Crystal & Space group & System & experimental value & Method & Remark & Result \\
\hline
MgZn$_{3}$O$_{4}$ & I4/mmm, no. 139 & - & - & r2SCAN meta-GGA & - & volume per atom 10 Å³ per atom \\
Pt$_{3}$IrSi$_{2}$ & P$\bar{4}$m2, no. 115 & - & - & PET-MAD-S 1.6 (machine-learned potential) & - & volume per atom 15 Å³ per atom \\
BaCa2Ag & P4/mmm & - & - & HSE06 hybrid DFT & - & stiffness matrix element C13 9.78 GPa; stiffness matrix element C33 33.81 GPa; stiffness matrix element C44 8.04 GPa; polycrystalline Poisson's ratio ν (Hill average) 0.278; longitudinal sound velocity v$_{l}$ (polycrystalline) 2.907 km s⁻¹; aggregate shear-wave velocity V$_{S}$ 1.611 km s⁻¹ \\
CaZnSn & P4/nmm & - & CaZnSn (P63mc): volume 23.86 Å³/atom (diffraction) & DFT (PBEsol) & - & volume per atom 24 Å³ per atom \\
Al$_{4}$As$_{3}$Sb & Pmm2, no. 25 & - & - & r2SCAN+rVV10 & - & effective mass of electrons 0.26 m_e \\
BaSi2 & P4332 & -1% biaxial strain in the (111) plane & - & HSE06 hybrid DFT & - & lowest ω$_{opt}$(Γ) (< 0 if imaginary) 57.72 cm^-1 \\
BaTiO$_{3}$ & R$\bar{3}$, no. 148 & - & BaTiO3 (R3m): volume 12.85 Å³/atom (diffraction) & HSE06 hybrid DFT & - & volume per atom 14 Å³ per atom \\
TaNbC & Cm, no. 8 & - & - & PET-OMAD-S (machine-learned potential) & - & aggregate shear-wave velocity V$_{S}$ 3.245 km s⁻¹; Θ$_{D}$ (elastic) 450.3 K \\
RbK2H2F & #139 & +1.5% biaxial strain in the (001) plane & - & r2SCAN meta-GGA & - & perpendicular strain ε$_{⊥}$ along the (001) normal -0.537 % \\
CuAu-type CuInS$_{2}$ & - & +1% biaxial strain in the (100) plane & unstrained CuInS2 (I-42d): highest zone-centre phonon 328 cm⁻¹ (infrared spectroscopy) & r2SCAN meta-GGA & without LO-TO splitting & highest optical phonon frequency at Γ 301 cm^-1 \\
Al$_{4}$P$_{3}$As & P$\bar{4}$m2, no. 115 & - & - & DFT (PBEsol) & without LO-TO splitting & highest optical phonon frequency at Γ 458 cm^-1 \\
HfPt6Ga & P4/mmm & - & - & MS0 & doubtful: it includes the strain energy of another functional's geometry & formation energy per atom -0.8 eV atom⁻¹ \\
Pt$_{3}$Rh & Pm$\bar{3}$m, no. 221 & at 6 GPa & - & DFT (PBEsol) & - & D(E) averaged from about 0.2 eV below to about 0.2 eV above E$_{F}$ 1.742 states/eV per atom; Fermi-surface average of v$_{F}$ 3.299 10⁵ m/s \\
InSc3Ag2 & P4/mmm & - & - & DFT (PBEsol) & without LO-TO splitting & highest optical phonon frequency at Γ 222 cm^-1 \\
AuCuBr6 & R-3 & - & - & r2SCAN meta-GGA & - & lowest ω$_{opt}$(Γ) (< 0 if imaginary) 47.91 cm^-1 \\
Mg$_{2}$Hg$_{2}$Te$_{3}$Se & Fmm2, no. 42 & - & - & HSE06 hybrid DFT & - & volume per atom 33 Å³ per atom \\